Computed values

- MnOBr (Pmmn): r2SCAN+rVV10 E_form -1.69 eV per atom
- Sn3Si5C6Ge2 (P3m1), -0.8% biaxial strain in the (0001) plane: r2SCAN+rVV10 unit-cell parameter a 3.259 Å, unit cell dimension c 25.63 Å, calculated density 5.030 g/cm3, mean nearest-neighbor separation 2.009 Å, minimum first-shell distance around Si 1.861 Å, (0001) out-of-plane strain 0.247 %
- TiVSn2S8 (P2/m), +1% biaxial strain in the (001) plane: rev-vdW-DF2 calculated band gap 0.00 eV
- CaSnO3 (R-3): rigid-ion Morse (force field) average volume per atom 13.4 A^3/atom; vs experimental value: volume 13.29 Å³/atom (diffraction)
- CdMg4Se3Te2 (Cm): r2SCAN+rVV10 E_form -1.15 eV per atom
- GeSnTe2 (P4/mmm): DFT-LDA average volume per atom 27.7 A^3/atom
- MnFeCo16 (C2/m): DFT (PBEsol) E_form 0.04 eV per atom
- CuAg4Zn4 (I4/mmm), on the lattice of AuAg4Zn4: DFT (r2SCAN) mean nearest-neighbor separation 2.712 Å, average Cu-site bond length (12 nearest neighbors) 2.746 Å
- Ta2Cr (I4/mmm), +0.5% uniaxial strain along [110]: DFT (PBEsol) average volume per atom 15.5 A^3/atom
- MgZnSn2As4 (Aem2): r2SCAN0 (remark: doubtful: it includes the strain energy of another functional's geometry) relative energy E_rel (reference: I-4 ordering) 28.45 meV/atom
- VSn2S6 (R-3): rVV10 average volume per atom 21.8 A^3/atom
- InSb (Cmcm): DFT-LDA D(E) averaged from about 0.4 eV below to about 0.4 eV above EF 0.413 states/eV per atom
- Hg5Zn2Te7 (R-3m): DFT (PBEsol) average volume per atom 25.9 A^3/atom
- Ga2TeS (P-3m1), +1.6% uniaxial strain along [1-100]: rev-vdW-DF2 calculated band gap 0.00 eV
- double perovskite Ba2MgMoO6: DFT (r2SCAN) average volume per atom 13.3 A^3/atom
- Ru2NiAl (P4/mmm): rSCAN (remark: doubtful: it includes the strain energy of another functional's geometry) E_form -0.23 eV per atom
- SnHg2ZnTe4 (R3m): PBE0 (remark: doubtful) calculated direct band gap 1.738 eV
- full-Heusler ZrCo2Ga: DFT (r2SCAN) D(E) averaged from about 0.2 eV below to about 0.2 eV above EF 0.354 states/eV per atom, mean Fermi speed 4.007 10⁵ m/s, spin polarization around the Fermi energy 77.59 %, Voigt–Reuss–Hill shear modulus 80.47 GPa, Young's modulus (Voigt–Reuss–Hill average) 208.7 GPa, elastic stiffness constant C11 260.7 GPa
- Hf2Ti2In (Pmmm), +2% biaxial strain in the (001) plane: DFT (PBEsol) D(E) averaged from about 0.2 eV below to about 0.2 eV above EF 1.040 states/eV per atom, mean in-plane stress σ∥ (positive = tensile) 3.094 GPa
- Sr3PbH2 (Cmcm): PBEsol+D3(BJ) (remark: doubtful: it includes the strain energy of another functional's geometry) E_form -0.61 eV per atom
- NaYIn2I6 (R3): DFT (r2SCAN) average volume per atom 43.1 A^3/atom
- Be8CoIrAl2 (P-4m2), at 6 GPa: hybrid DFT (HSE06) unit-cell parameter a 4.202 Å, unit cell dimension c 11.88 Å, calculated density 5.975 g/cm3, mean nearest-neighbor separation 2.199 Å, minimum first-shell distance around Ir 2.462 Å, longest Ir–neighbour distance in the first coordination sphere 2.606 Å
- Zr4RuSi4 (C2/m), +2.4% shear strain between [010] and [001]: TM calculated band gap 0.00 eV
- Al4GaN5 (I-4): vdW-DF3-opt1 (remark: doubtful) electron effective mass m* 0.38 m_e
- Ir3Si (I4/mcm), -3% biaxial strain in the (110) plane, other dimensions held: OFR2 D(E) averaged from about 0.2 eV below to about 0.2 eV above EF 0.533 states/eV per atom
- ZrCo2Sb2 (P-3m1): MACE-MPA-0 (machine-learned potential) bulk modulus B0 111 GPa
- In3Al3P2As4 (P3m1): MS1 E_form -0.42 eV per atom
- Mg2Y2Rh4SnSi3 (P-1), P-1 order with 42% unlike pairs: r2SCAN+SOC (remark: doubtful: it includes the strain energy of another functional's geometry) relative energy E_rel (reference: Cm ordering) -5.489 meV/atom
- Hf2VAl (P4/mmm), on the lattice of Hf2VIn: PBEsol+SOC net magnetic moment μ 0.29 μ_B/atom
- KIBr2 (P6_3/mmc): DFT (PBEsol) (remark: without LO-TO splitting) top zone-centre optical mode 209 cm-1
- SnInSbTe4, 2D form: vdW-DF-cx (remark: doubtful) ionization potential 5.26 eV
- HgMg3S4 (R3m): DFT (r2SCAN) elastic stiffness constant C33 99.03 GPa, elastic stiffness constant C44 16.66 GPa, ν (Hill average) 0.356, longitudinal wave velocity of the polycrystalline aggregate 4.904 km/s, polycrystalline transverse sound velocity 2.316 km/s, Debye temperature ΘD from the average sound velocity 271.1 K